Simulation summary

According to PBEsol, the (100) surface of Al4BSb5 [Imm2] (4.2 Å film) has an ionization energy of 5.15 eV. At the PBEsol level, AgCuSn [I4/mmm] shows a lattice constant a of 4.122 Å, a lattice constant c of 12.59 Å, a density of 9.006 g/cm³, a mean distance to the nearest neighbour of 2.693 Å and a shortest distance between two atoms of 2.655 Å. At the PBEsol level, ordered W0.25Mo0.75 [C2/m] shows a theoretical band gap of 0.00 eV. At the PBE level, a (110)-oriented surface of NbO (niobium(II) oxide) [Pm-3m] (10.9 Å thick film) shows a work function of 3.21 eV. At the PBEsol level, a (11-20)-oriented anti-NiAs-type niobium mononitride surface (8.9 Å thick film) shows a density of states within about 0.2 eV of the Fermi level of 0.414 states/eV per atom. At the HSE06 level, a two-dimensional (2D) nanosheet of SSeZr [P3m1] (2L) shows a theoretical smallest direct gap of 1.953 eV. At the MACE-MPA-0 (machine-learned potential) level, ordered Zr0.25Ti0.75Si [Pmmm] shows a volume of 15.4 Å³/atom. At the AM05 level, substitutional Ge on the Al site (4-fold site) in a sheet of Al2CuS4 (1 in every 8 substituted) (remark: doubtful: it includes the strain energy of another functional's geometry) shows a substitution energy of 1.80 eV. At the LDA level, a (0001)-oriented AlMoSi surface [P3212] (8.8 Å thick film) shows a theoretical band gap of 0.00 eV. At the r2SCAN level, PbBiFeTiO6 [Imm2] shows a largest spin moment on one atom of 4.022 μB. At the rev-vdW-DF2 level, ordered SnSe0.375S0.625 [Cm] shows a density of 5.438 g/cm³, a mean distance to the nearest neighbour of 2.680 Å, a lattice constant a of 8.737 Å, a lattice constant b of 8.192 Å, a lattice constant c of 11.49 Å and a β of the conventional cell of 90.10 °. At the PBE level, a (11-20)-oriented Al2GaInP4 surface [R3m] (3.9 Å thick film) shows an electron affinity of 3.88 eV. According to PBE, zinc-blende gallium(III) phosphide has a lattice constant a of 5.505 Å. Measurements on GaP (F-43m) find a = 5.451 Å (zincblende, 300 K). According to r2SCAN, the (010) surface of WGeSi [Fmm2] (7.0 Å film) has a work function of 4.41 eV. At the SCAN level, the neutral S self-interstitial in polydymite (trinickel tetrasulfide) (supercell size: 28 atoms) shows a density of states within about 0.4 eV of the Fermi level of 0.520 states/eV per atom. At the PBEsol level, Ta2Si (ditantalum silicide) [I4/mcm] shows a lattice constant a of 6.144 Å and a lattice constant c of 5.044 Å. Experiment gives Ta2Si (I4/mcm) a = 6.157, c = 5.04 Å (CuAl2 type). According to LDA, substitutional Fe on the Ni site in Co3Ni2Si10 [P-1] (1 in every 4 substituted) has a substitution energy of 0.23 eV. According to LDA, GeMoSi [Pmn21] (remark: doubtful: it includes the strain energy of another functional's geometry) has an energy of formation of -0.35 eV/atom. According to PET-OMat-S (machine-learned potential), ordered AlAs0.5P0.5 [P4/mmm] has a volume of 17.5 Å³/atom. At the PBEsol level, MoN2Ti [P-6m2] shows a volume of 9.7 Å³/atom. At the PBEsol+SOC level, rhombohedral Bi [R-3m] shows a density of states within about 0.2 eV of the Fermi level of 0.124 states/eV per atom. According to PET-OMat-S (machine-learned potential), ordered Cd0.4Zn0.6S [R3m] has a volume of 22.5 Å³/atom. At the HSE06@PBE level, a two-dimensional (2D) nanosheet of orthorhombic germanium monoselenide (2L) shows a theoretical band gap of 1.43 eV. Measurements on GeSe (Pnma) find a band gap of 1.26 eV (nanostructure, 4 layers, diffuse reflectance). According to r2SCAN, a (100)-oriented LaPd2Sb2 surface [P4/nmm] (4.6 Å thick film) has a mean distance to the nearest neighbour of 2.736 Å, a distance between the film's outermost nuclei of 3.100 Å and a shortest distance between two atoms of 2.687 Å.